Simulation summary

At the LDA level, Na5Li3Te4 [P-43m, no. 215] shows a volume of 27.1 Å3/atom.

At the PBEsol level, Hf2ZrC3 [P-3m1, no. 164] (on the lattice of Hf2TiC3) shows a mean nearest-neighbour distance of 2.251 Å and an avg. NN distance at the Zr site (6 neighbors) of 2.269 Å.

At the PBE0@PBE level, B2NP [P-4m2, no. 115] (-0.5% biaxial strain in the (001) plane) shows a calculated electronic band gap of 2.73 eV.

At the LDA level, MgAl [Fd-3m] (on the lattice of LiAl) shows a density of states within about 0.2 eV of the Fermi energy of 0.395 states/eV per atom.

According to LDA, AlCu [P4/nmm] (on the lattice of TiCu) has a density of states within about 0.2 eV of the Fermi energy of 0.283 states/eV per atom and a Fermi velocity averaged over the Fermi surface of 8.491 10⁵ m/s.

At the MACE-MPA-0 (machine-learned potential) level, TiNbMo2 [Fm-3m, no. 225] shows a shear modulus (VRH average) of 36.36 GPa, an E_Hill of 102.3 GPa, a C11 of 317.0 GPa, a C12 of 114.7 GPa, a C44 of 15.26 GPa and a ν_VRH of 0.406.

At the PBEsol level, Sr2CuO3 [Immm] shows a density of states within about 0.2 eV of the Fermi energy of 0.117 states/eV per atom, a shear modulus (VRH average) of 60.06 GPa, an E_Hill of 151.9 GPa, a ν_VRH of 0.265, a polycrystalline longitudinal elastic wave velocity vl of 5.812 km/s and a speed of sound (shear waves, polycrystal) of 3.287 km/s.

According to PBEsol, Sc2GaN3 [P-3m1, no. 164] has a shear modulus (VRH average) of 118.2 GPa, an E_Hill of 300.0 GPa, a C11 of 424.0 GPa, a C12 of 132.5 GPa and a C13 of 102.1 GPa.

According to LDA, YAg2Sn [Fm-3m] (remark: without LO-TO splitting) has a maximum zone-center phonon frequency (no LO-TO splitting) of 161 cm^-1.

At the r2SCAN level, TaW2Nb [F-43m, no. 216] shows an electron-phonon coupling parameter of 0.427 and an electron MFP at 300 K of 10.30 nm.

According to PBEsol, ZnSiN2 [P3m1, no. 156] (+2% biaxial strain in the (0001) plane, other dimensions held) has a calculated direct gap Eg,dir of 0.564 eV.

At the GFN1-xTB (tight binding) level, AgI [F-43m] shows a volume of 36.0 Å3/atom. Experiment gives it a volume of 34.31 Å³/atom (diffraction).

At the PET-MAD-S 1.6 (machine-learned potential) level, TiWAl2 [P4/mmm, no. 123] (on the lattice of TiCuAl2) shows a lowest q = 0 optical phonon frequency ν_opt (minus sign if imaginary) of 180.4 cm^-1.

According to PBEsol, SrCd2Sb2 [P-3m1, no. 164] (on the lattice of SrZn2Sb2) has a calculated direct gap Eg,dir of 0.549 eV.

At the HSE06 level, cooperite (PtS) (-0.75% uniaxial strain along [001]) shows a calculated direct gap Eg,dir of 1.855 eV. In the lab, unstrained PtS (P42/mmc) shows an optical gap of 0.8 eV (300 K, direct).

According to SCAN, CuAu-ordered GaAlN2 [P-4m2] has a calculated direct gap Eg,dir of 3.338 eV.

According to HSE06, rock-salt NaCl [Fm-3m] (at 6 GPa) has a calculated electronic band gap of 7.35 eV. As measured, NaCl (rock-salt, Fm-3m) at ambient pressure has a band gap of 8.5 eV (approximate).

At the LDA level, rock-salt VC [Fm-3m, no. 225] (remark: without LO-TO splitting) shows a maximum zone-center phonon frequency (no LO-TO splitting) of 587 cm^-1.

According to SCAN, CsAu3S2 [P-3m1, no. 164] has a volume of 29.3 Å3/atom. Experiment gives it a volume of 28.11 Å³/atom (diffraction).

At the PBEsol level, CaF2-type PtGa2 (at 2 GPa) shows an intrinsic resistivity at 300 K of 10.9 μΩ-cm. Experiment gives PtGa2 (Fm-3m) at ambient pressure a resistivity of 19.05 μΩ cm (single crystal, 293 K, four-probe).

At the PET-MAD-S 1.6 (machine-learned potential) level, BaPb2As2 [P-3m1, no. 164] (remark: without LO-TO splitting) shows a maximum zone-center phonon frequency (no LO-TO splitting) of 148 cm^-1.

According to PBEsol, β-CoAl has an incompressibility of 194 GPa. Measurements on it find a bulk modulus of 162 GPa (CsCl type).

At the PBEsol level, NaCl-type LaS (remark: without LO-TO splitting) shows a maximum zone-center phonon frequency (no LO-TO splitting) of 268 cm^-1.

At the PET-OMAD-S (machine-learned potential) level, bromargyrite (AgBr) (at 4 GPa) shows a shear modulus (VRH average) of 9.87 GPa, an E_Hill of 28.36 GPa, a C11 of 115.3 GPa, a C12 of 53.49 GPa, a C44 of 3.43 GPa and a ν_VRH of 0.436. When AgBr (Fm-3m) at ambient pressure is measured, the shear modulus is 8.7 GPa (isotropic-solid value), the Young's modulus is 25.3 GPa, the C44 is 7.2 GPa (300 K) and the Poisson's ratio is 0.401 (treated as isotropic solid). When AgBr (bromyrite, Fm-3m) at ambient pressure is measured, the C11 is 56.3 GPa (single crystal, 299 K). When AgBr (cubic, Fm-3m) at ambient pressure is measured, the C12 is 32.8 GPa (single crystal, 298 K).

According to GLLB-SC, Cs2PbCl6 [Fm-3m, no. 225] (+2.4% biaxial strain in the (001) plane) has a calculated direct gap Eg,dir of 3.046 eV.

According to LDA, TaVC [P3m1, no. 156] has a density of states within about 0.2 eV of the Fermi energy of 0.435 states/eV per atom and a Fermi velocity averaged over the Fermi surface of 2.526 10⁵ m/s.

According to PBEsol, delta′-NbN has a density of states within about 0.2 eV of the Fermi energy of 0.202 states/eV per atom, a Fermi velocity averaged over the Fermi surface of 4.731 10⁵ m/s, a shear modulus (VRH average) of 213.3 GPa, an E_Hill of 530.0 GPa, a C11 of 624.1 GPa and a C12 of 224.9 GPa. Measurements on NbN (hexagonal epsilon, P63/mmc) find a shear modulus of 201 GPa (ceramic, 300 K, ultrasonic measurements). Measurements on NbN (ε, hexagonal, P63/mmc) find a Young's modulus of 480 GPa.

According to vdW-DF-C09, rock-salt BaSe [Fm-3m, no. 225] has a direction-averaged hole mass mh (harmonic mean) of 0.446 m₀.

At the PBE level, rock-salt HfN [Fm-3m] (+1.2% biaxial strain in the (110) plane) shows a density of states within about 0.2 eV of the Fermi energy of 0.315 states/eV per atom, a Fermi velocity averaged over the Fermi surface of 10.45 10⁵ m/s, an intraband plasma frequency ωp (isotropic average) of 8.986 eV, a direction-averaged ρλ of 6.737 10⁻¹⁶ Ω m², a strain energy per atom of 5.283 meV/atom and a mean in-plane stress σ∥ (positive = tensile) of 5.916 GPa. Experimentally, HfN (Fm-3m) has a plasma energy of 7.3 eV (film, 295 K, Drude-Lorentz fit to published optical spectra).

According to PBE, BN [F-43m, no. 216] (+0.5% biaxial strain in the (111) plane) has a volume of 6.0 Å3/atom. When unstrained BN (F-43m) is measured, the volume is 5.91 Å³/atom (diffraction).

At the PBE+D3(BJ) level, Al2PSb [P-4m2, no. 115] (-1% uniaxial strain along [100]) shows a volume of 24.2 Å3/atom.

At the PBEsol level, SbAlP2 [P3m1, no. 156] shows a volume of 25.3 Å3/atom.